First-principles data

crystal & symmetry & system & experiment & theory & remark & result \\
\hline
Cs$_{2}$MoF$_{5}$ (cesium molybdenum fluoride) & P4/mmm, tetragonal & - & - & MS1 & - & net magnetization 0.00 μB per atom \\
Ba$_{5}$Ga$_{5}$Sn intermetallic & P$\bar{6}$m2, hexagonal & +2.4% biaxial strain in the (0001) plane & - & DFT (r2SCAN) & - & near-Fermi-level density of states (DOS, window half-width ≈ 0.4 eV) 0.349 states/eV per atom; E$_{strained}$ − E$_{unstrained}$ 7.291 meV atom⁻¹; average in-plane stress (σ$_{xx}$ + σ$_{yy}$)/2 (tensile > 0) 1.303 GPa \\
WCo2Al3 & P4/mmm & - & - & DFT (r2SCAN) & - & near-Fermi-level density of states (DOS, window half-width ≈ 0.2 eV) 0.563 states/eV per atom; C$_{11}$ 372.9 GPa; C$_{12}$ 73.14 GPa; C$_{13}$ 189.1 GPa; C$_{33}$ 183.7 GPa; C$_{44}$ 135.1 GPa \\
HgZn3S3Te & P3m1 & - & - & hybrid DFT (HSE06) & - & calculated energy band gap 0.75 eV \\
BaLaFeAsO$_{6}$ & Cm, monoclinic & - & - & DFT (PBEsol) & - & calculated energy band gap 0.00 eV \\
C$_{6}$H$_{4}$N$_{2}$O$_{4}$ & P2$_{1}$/c, monoclinic & - & volume = 10.42 Å³/atom (diffraction) & rVV10 & - & atomic volume 10.0 Å3/atom \\
In4Al3P4Sb3 & R3m & - & - & PBEsol+D3(BJ) & doubtful: it includes the strain energy of another functional's geometry & E$_{f}$ -0.10 eV atom⁻¹ \\
alpha-CF$_{4}$ & C2/c, monoclinic & - & a = 8.435, b = 4.32, c = 8.48 Å (diffraction, on the paper's own axes) & HSE06+D3 & doubtful: two programs disagree under rVV10 & a 8.515 Å; lattice parameter b 4.303 Å; c 8.531 Å \\
Ca2MgNi4Ga3 & P-4m2 & - & - & SevenNet-0 (machine-learned potential) & - & bulk modulus K 76 GPa \\
Sr$_{2}$ZrPbO$_{6}$ (strontium zirconium lead oxide) & P2$_{1}$/c, monoclinic & - & - & DFT (PBEsol) & doubtful & direction-averaged hole mass m$_{h}$ (harmonic mean) 1.203 m_0 \\
PaRu$_{2}$In intermetallic & Fm$\bar{3}$m, cubic & -0.8% biaxial strain in the (001) plane & - & DFT (PBEsol) & without LO-TO splitting & highest Γ-point phonon frequency 165 cm^-1 \\
ordered GaTe$_{0.5}$S$_{0.5}$ & P4/mmm, tetragonal & - & - & PET-OMAD-S (machine-learned potential) & - & E$_{f}$ -0.25 eV atom⁻¹ \\
PbGe$_{4}$Se$_{5}$ & Immm, orthorhombic & - & - & DFT (PBEsol) & - & E$_{f}$ -0.27 eV atom⁻¹ \\
ScPt2Cu & P4/mmm & - & - & DFT (r2SCAN) & - & R(589 nm) 61.35 %; real refractive index (589 nm) 3.981; extinction coefficient κ (λ = 589 nm) 4.049; real refractive index (193 nm) 1.316; extinction coefficient κ (λ = 193 nm) 2.171 \\
UPt$_{2}$In intermetallic & I4/mmm, tetragonal & +2% biaxial strain in the (001) plane & - & rev-vdW-DF2 & - & net magnetization 0.00 μB per atom \\
cubic SrVO3 & Pm-3m & +1.5% uniaxial strain along [110] & - & DFT (PBEsol) & - & theoretical density 5.534 g/cc; ⟨d$_{NN}$⟩ 2.066 Å; min. O–1NN distance 1.900 Å; d$_{max}$ from O to its first coordination shell 1.919 Å; mean transverse normal strain -0.379 % \\